Calculated properties

At the r2SCAN level, rhombohedral Ga1 O3 Sb1 in R3m, rhombohedral (P = 1.5 GPa) shows a V/N of 12.4 Å³/atom. At the MS-PBEl level, ScPt5Si in P4/mmm shows a V/N of 15.5 Å³/atom. At the optB88-vdW level, orthorhombic Au1 In3 Ni2 in Cmmm, orthorhombic shows a V/N of 19.3 Å³/atom. According to EAM (force field), W3Mo in Fm-3m has a V/N of 15.9 Å³/atom. According to rev-vdW-DF2, monoclinic I4 In2 Sr1 in C2/m, monoclinic (-1.6% isotropic strain within the (010) plane) has a V/N of 41.3 Å³/atom. At the MACE-MPA-0 (machine-learned potential) level, hexagonal Au5 Se1 in P$\bar{6}$2m, hexagonal shows a V/N of 18.7 Å³/atom. According to LDA, WV2C2Si in P63/mmc has a V/N of 10.8 Å³/atom. At the r2SCAN+rVV10 level, LaIrGe in P4/nmm shows a V/N of 21.8 Å³/atom. According to rigid-ion Morse (force field), monoclinic Ca3 Ge1 O8 Sr3 in C2/m, monoclinic (+1.5% isotropic strain within the (001) plane) has a V/N of 15.8 Å³/atom. Experimentally, unstrained YAlO3 (P63/mmc) has a volume of 12.34 Å³/atom (diffraction). At the PET-MAD-S 1.6 (machine-learned potential) level, orthorhombic YAlO$_3$ (-2.4% isotropic strain within the (001) plane) shows a V/N of 9.9 Å³/atom. At the SevenNet-0 (machine-learned potential) level, orthorhombic Ca2 La2 Zn1 in Cmcm, orthorhombic shows a V/N of 34.0 Å³/atom. At the HSE06 level, ScGa4N5 in I4/m shows a V/N of 9.8 Å³/atom. At the HSE06 level, trigonal Fe2 Si1 in P$\bar{3}$m1, trigonal (+1% isotropic strain within the (0001) plane) (remark: doubtful: the cells may be in different spin or electronic states, so their differences needn't come from the stated change) shows a V/N of 12.1 Å³/atom. According to HSE12s, Ge4SSeTe2 in R3m (-1% biaxial strain in the (0001) plane) has a V/N of 24.5 Å³/atom. According to r2SCAN, rhombohedral B1 Br2 Mg1 O3 Tl1 Zn1 in R3, rhombohedral has a V/N of 23.2 Å³/atom. At the BEEF-vdW level, cubic CsK$_2$Sb (-2% isotropic strain within the (001) plane) shows a V/N of 42.7 Å³/atom.